## CuMn3Ni7Pt in Pmmm
HSE06 results
calculated VBM–CBM gap: 0.00 eV

## Pb6S5Se in C2/m, +1.6% uniaxial strain along [100]
HSE06 results
calculated VBM–CBM gap: 0.75 eV

## cinnabar (mercuric sulfide), at 0.5 GPa
HSE06+D3 results
calculated VBM–CBM gap: 2.44 eV
measured: HgS (cinnabar (alpha), P3121) at ambient pressure: band gap 2.1 eV (direct)

## Li2TiF6 (lithium hexafluorotitanate) in P4_2/mnm, +1.6% biaxial strain in the (100) plane
HSE12 results
calculated VBM–CBM gap: 7.34 eV

## HfSSe in P-3m1
B3PW91 results
calculated VBM–CBM gap: 1.40 eV

## FeIr3 in P6_3/mmc, on the lattice of MoIr3
PBEsol results
calculated VBM–CBM gap: 0.00 eV

## MoSe6W2 in P-6m2
PBEsol+DMFT results
calculated VBM–CBM gap: 1.06 eV

## Se8VW3 in P-6m2
HSE06 results
remark: doubtful
calculated VBM–CBM gap: 0.41 eV

## Cl4CuSr in I4/mcm
LDA results
calculated VBM–CBM gap: 0.00 eV

## AgNa2S6Tl3 in C2/m, +2.25% biaxial strain in the (001) plane
HSE06 results
calculated VBM–CBM gap: 0.86 eV

## SeO2 in P42/mbc, +4.5% shear strain between [110] and [001]
B3LYP results
calculated VBM–CBM gap: 5.34 eV

## ordered Mg0.2Zn0.8S0.4Se0.6 in R3m
evGW0@PBEsol results
calculated VBM–CBM gap: 2.87 eV

## HfNb3O8 in R-3m, +2% biaxial strain in the (0001) plane
MS-B86bl results
calculated VBM–CBM gap: 0.00 eV

## C2H3P in Cmc2_1
HSE06+D3 results
calculated VBM–CBM gap: 4.66 eV

## 1T-palladium diselenide, -2.4% uniaxial strain along [0001]
HSE12s results
calculated VBM–CBM gap: 0.00 eV
measured: unstrained PdSe2 (Pbca): band gap 0.4 eV (powder, resistivity)

## AlCo2Si in Fm-3m, spins alternating (110) planes
rVV10 results
calculated VBM–CBM gap: 0.00 eV

## MgCd2Sc6In3 in C2/m
mBEEF results
calculated VBM–CBM gap: 0.00 eV

## 1T-TiTe2 in P-3m1, -2% biaxial strain in the (11-20) plane
HSE06+D3(BJ) results
calculated VBM–CBM gap: 0.00 eV
measured: unstrained TiTe2 (P-3m1): band gap 0 eV (metallic, no gap)

## Fe2La4OsRhSi8 in Cm, +0.5% biaxial strain in the (001) plane
optPBE-vdW results
calculated VBM–CBM gap: 0.00 eV

## Co3Ge4Ir in C2/m
PBEsol results
calculated VBM–CBM gap: 0.00 eV

## CuS (copper monosulfide) in R3m
PBEsol+DMFT results
calculated VBM–CBM gap: 0.00 eV

## ClPrS in P4/nmm, +3.6% shear strain between [110] and [001]
HSE06 results
calculated VBM–CBM gap: 1.70 eV

## Mn2CrGeS6 in R3
r2SCAN+rVV10 results
calculated VBM–CBM gap: 0.00 eV

## S4SeTeTi3 in P3m1, at 4 GPa
LAK results
calculated VBM–CBM gap: 0.00 eV

## Pb2STe in P2/m
PBEsol results
calculated VBM–CBM gap: 0.00 eV

## Nb2Si10TaV2 in I4/mmm, at 5 GPa
OFR2 results
calculated VBM–CBM gap: 0.00 eV

## F2GaH4Lu in I4/mmm
PBEsol results
calculated VBM–CBM gap: 1.78 eV

## Al6NiTi in C2/m, C2/m order with 50% unlike pairs
BLYP results
calculated VBM–CBM gap: 0.00 eV

## ordered Ga0.75Al0.25P0.25Sb0.75 in R3m, +1% biaxial strain in the (0001) plane, other dimensions held
MS-B86bl results
calculated VBM–CBM gap: 0.00 eV

## greenockite (cadmium sulphide)
HSE06 results
calculated VBM–CBM gap: 2.20 eV
measured: band gap 2.42 eV (bulk)

## Ta2VW3 in P4/mmm
rVV10 results
calculated VBM–CBM gap: 0.00 eV

## Mg3Zr2TaZn3Sn3 in P-1, P-1 order with 44% unlike pairs
HSE06 results
calculated VBM–CBM gap: 0.00 eV